Simulation summary

[HSE06+D3] bcc K: lattice constant a = 5.152 Å [observed: a = 5.33 Å (bcc, 300 K)]
[r²SCANh] chalcopyrite CuGaTe2 (I-42d): volume = 27.2 Å³ per atom
[vdW-DF3-opt2] perovskite KNiF3 (Pm-3m): isotropic shear modulus = 43.1 GPa, isotropic Young's modulus = 111 GPa, isotropic Poisson's ratio = 0.283, elastic constant C11 = 162 GPa, elastic constant C12 = 46.3 GPa, elastic constant C13 = 46.3 GPa [observed: shear modulus 45.6 GPa (VRH average of elastic constants of Rousseau et al.), Poisson's ratio 0.273 (cubic perovskite, 298 K, Hill average of measured single-crystal elastic constants, ultrasonic pulse)]
[MS2] D8m Mo5Si3: lattice constant a = 9.623 Å, lattice constant c = 4.882 Å [observed: a = 9.642, c = 4.905 Å (W5Si3 type)]
[revPBE+D3] spinel MnFe2O4 (Fd-3m) (remark: D3 may have made this false): bulk modulus = 153 GPa [observed: bulk modulus 185 GPa (spinel)]
[vdW-DF2] gamma′-Ni3Al (Pm-3m): spin moment of Ni = 0.27 μB [observed: ordered moment 0.075 μB (cubic Cu3Au type (L1_2), for Ni, magnetisation)]
[r²SCAN+rVV10] iridarsenite (IrAs2): cohesive energy = 5.13 eV per atom
[r²SCAN0] FeOCl (Pmmn): calculated band gap = 4.71 eV [observed: band gap 1.9 eV]
[r²SCAN with independent particles and G0W0's gap] frankdicksonite (BaF2), at the r²SCAN equilibrium geometry: electronic permittivity = 2.14 [observed: electronic permittivity 2.09]
[BEEF-vdW] pyrite-type NiS2 (Pa-3): energy of formation = -0.22 eV per atom [observed: formation enthalpy -131.38 kJ/mol (cubic, 298.15 K)]
[DFT-r2SCAN] nickel silicide (Ni2Si) (Pnma): isotropic shear modulus = 73.1 GPa, isotropic Young's modulus = 197 GPa, isotropic Poisson's ratio = 0.347, elastic constant C11 = 250 GPa, elastic constant C12 = 160 GPa, elastic constant C13 = 158 GPa [observed: Young's modulus 160.88 GPa]
[SCAN] AlB2-type YSi2: energy of formation = -0.51 eV per atom
[DFT-PBEsol] La4InSbS9 (P41212): volume = 24.2 Å³ per atom [observed: volume 24.90 Å³/atom (293 K, diffraction)]
[BEEF-vdW] rutile-type RuO2 (remark: the same as without the splitting, since it is a metal in BEEF-vdW): highest phonon at Γ with LO-TO splitting = 660 cm⁻¹
[RPA] antifluorite Be2B (Fm-3m), at the r²SCAN equilibrium geometry: bulk modulus = 146 GPa [observed: bulk modulus 152 GPa (ceramic, contains BeO and BeB2 impurities, some porosity)]
[PBE0] Li2In2SiS6 (Cc): volume = 22.4 Å³ per atom [observed: volume 21.87 Å³/atom (296 K, diffraction)]
[vdW-DF2] orthorhombic perovskite NaOsO3 (remark: in its own antiferromagnetic order): net moment = 0.00 μB per atom
[r²SCAN+D3] Be2(BO3)(OH) (Pbca) (remark: of the electrons alone, at long wavelengths): refractive index = 1.60, birefringence = 0.0744 [observed: refractive index 1.5873 (hambergite, orthorhombic, at 589 nm, biaxial crystal), size of the birefringence 0.072 (hambergite, single crystal, at 589 nm)]
[optB86b-vdW] Cu2MnAl Heusler alloy (Fm-3m): lattice constant a = 5.891 Å [observed: a = 5.949 Å]
[vdW-DF3-opt2] rutile TiO2 (P42/mnm): lattice constant a = 4.608 Å, lattice constant c = 2.953 Å [observed: a = 4.582, c = 2.953 Å (rutile)]
[LC-ωPBE] sodium zinc tin sulfide (Na2ZnSn2S6) (Fdd2), at the r2SCAN+rVV10 geometry: calculated least direct gap = 7.81 eV [observed: band gap 2.71 eV (orthorhombic)]
[OFR2] intermetallic Ni3Sn4 (C2/m): isotropic shear modulus = 54.8 GPa, isotropic Young's modulus = 142 GPa, isotropic Poisson's ratio = 0.297, elastic constant C11 = 204 GPa, elastic constant C12 = 76.3 GPa, elastic constant C13 = 73.7 GPa [observed: shear modulus 50 GPa (293 K, from Young's modulus and Poisson's ratio measured in compression), Young's modulus 133.3 GPa (monoclinic), Poisson's ratio 0.33 (monoclinic)]
[DFT-r2SCAN] Fe4O5 (Cmcm): lattice constant a = 2.836 Å, lattice constant b = 9.856 Å, lattice constant c = 12.572 Å [observed: a = 2.892, b = 9.798, c = 12.583 Å (Fe4O5-I, CaFe3O5-type orthorhombic, single crystal, 293 K, single-crystal XRD, on the paper's own axes)]
[rev-vdW-DF2] CsSbS2 (P21/c): energy of formation = -0.80 eV per atom
[DFT-HSE06] Hf3Ge2 (P4/mbm): volume = 18.9 Å³ per atom
[B3LYP] In2BP3O12 (P63/m), at the r²SCAN equilibrium geometry: calculated least direct gap = 6.29 eV
[rVV10] c-Zr3N4: energy of formation = -1.58 eV per atom
[rev-vdW-DF2] α-WSi2: volume = 13.6 Å³ per atom [observed: volume 13.48 Å³/atom (diffraction)]
[optB86b-vdW] cobalt boride (CoB) (Pnma): volume = 7.7 Å³ per atom [observed: volume 7.86 Å³/atom (diffraction)]
[revPBE+D3] ruthenium vanadium germanide (Ru2VGe) (Fm-3m) (remark: in its own antiferromagnetic order): net moment = 0.00 μB per atom
[rVV10] Pb4(BO3)2(SO4) (P21/c): lattice constant a = 6.939 Å, lattice constant b = 16.124 Å, lattice constant c = 9.715 Å, cell angle β = 110.64 degrees
[HSE06+D3] C14 GdRu2: net moment = 2.07 μB per atom [observed: saturation moment per atom 2.12 μB (C14)]